Simulation summary

| Formula | Symmetry | System | Functional | Result | experiment |
|---|---|---|---|---|---|
| Li2Ti3O6 | C2/m | element: Li | r2SCAN | average binding energy Eb of Li in the voids of the host lattice 1.65 eV atom⁻¹; average Li intercalation voltage 1.65 V; volume expansion upon Li insertion -0.3 %; energy above competing phases after full Li insertion 26 meV/atom; largest linear strain of the host on filling with lithium 1.1 % | - |
| antifluorite Rb2O | Fm-3m | - | PBE | theoretical Eg (direct) 1.90 eV | - |
| K2TaTcN4 | P21 | - | r²SCAN+rVV10 | largest atom-resolved magnetic moment 0.58 μB; magnetization 0.00 T; magnitude of the spin polarisation P at the Fermi energy 0.0 %; energy change from FM to the most stable non-FM ordering -55 meV per magnetic atom | - |
| antiperovskite Fe3CuN | - | - | PBE | theoretical band gap 0.00 eV | - |
| SrCuO2 | Cmcm | transition: Néel | r²SCAN linear response | θCW (linear response) -370 K; spin-wave bandwidth (linear response) 474 meV; magnon velocity from linear response 259.0 km/s | - |
| V5F12 | P2 | - | r²SCAN+U | ρ_calc 3.88 g/cc | - |
| BaPt3Ga4 | P4/mmm | no spin | r2SCAN | G-modulus 24 GPa; Young modulus 66 GPa | - |
| Ta2WIr3Ge3 | Imm2 | - | PBE | ρ_calc 13.74 g/cc; cohesive energy 6.81 eV atom⁻¹; DOS at the Fermi level 0.65 per eV per atom | - |
| Y2PtGe6 | Amm2 | - | r2SCAN | ΔHf -0.57 eV atom⁻¹ | - |
| Hf3Zr | R3m | - | r2SCAN | net spin moment 0.00 μB per atom | - |
| Be5B12 | P1 | - | r²SCANh | ΔHf -0.01 eV atom⁻¹ | - |
| Ba2SnCl6 | P31m | - | r²SCAN+rVV10 | ΔHf -2.42 eV atom⁻¹ | - |
| Ti2TaO6Br | Cmcm | - | r²SCAN+rVV10 | net spin moment 0.00 μB per atom | - |
| Ca2Si | Fm-3m | - | HSE06 | theoretical band gap 1.01 eV | Ca2Si (Pnma): band gap = 0.9 eV (298 K, from conductivity slope or optical absorption edge, not stated which) |
| BaSrHf2O6 | Imm2 | - | r²SCAN+rVV10 | ΔHf -3.73 eV atom⁻¹ | - |
| MoSeCl3 | C2/c | - | PBE | V/N 28.9 Å³ per atom | volume = 24.53 Å³/atom (293 K, diffraction) |
| Lu2Pd2Tl | P4/mbm | - | r2SCAN | V/N 21.0 Å³ per atom | - |
| HgTaS2 | P-6m2 | - | r²SCAN+rVV10 | ρ_calc 8.65 g/cc; formation energy ΔEcp relative to the most competing phases 26 meV/atom; cohesive energy 4.71 eV atom⁻¹; DOS at the Fermi level 0.57 per eV per atom | - |
| Cs5Bi3B2S10 | P2/m | - | r²SCAN+rVV10 | ΔHf -0.95 eV atom⁻¹ | - |
| PaTiAsH | P4/nmm | - | r2SCAN | ρ_calc 9.21 g/cc; formation energy ΔEcp relative to the most competing phases 41 meV/atom; cohesive energy 4.83 eV atom⁻¹; DOS at the Fermi level 0.64 per eV per atom | - |
| Rb3PSe4 | I-43m | - | r²SCAN+rVV10 | V/N 33.5 Å³ per atom | - |
| MgAg2In | Fm-3m | - | PBE | ΔHf -0.16 eV atom⁻¹ | - |
| Li5OI3 | P4/mmm | - | PBE | formation energy ΔEcp relative to the most competing phases 40 meV/atom | - |
| CsMn2AsPo | I4mm | - | r²SCAN+rVV10 | net spin moment 0.00 μB per atom | - |
| Rb2CuVS4 | Fddd | - | r2SCAN | ΔHf -1.09 eV atom⁻¹ | - |
| RbKCl | P4/nmm | - | r²SCAN+rVV10 | V/N 47.0 Å³ per atom | - |
| Na2LiCuS2 | P-42m | - | r²SCAN+rVV10 | ΔHf -0.97 eV atom⁻¹ | - |
| Mn2HgSb2 | I4/mmm | - | r2SCAN | V/N 35.5 Å³ per atom | - |
| LiBaNbS4 | I-4 | - | r²SCANh | net spin moment 0.00 μB per atom | - |
| BaAs2 | C2/c | - | r²SCAN+rVV10 | ΔHf -0.95 eV atom⁻¹ | - |
| RbCuSb2Te4 | P2/m | - | r²SCAN+rVV10 | theoretical band gap 0.63 eV | - |
| YAuSi | P-6m2 | - | r2SCAN | net spin moment 0.00 μB per atom | - |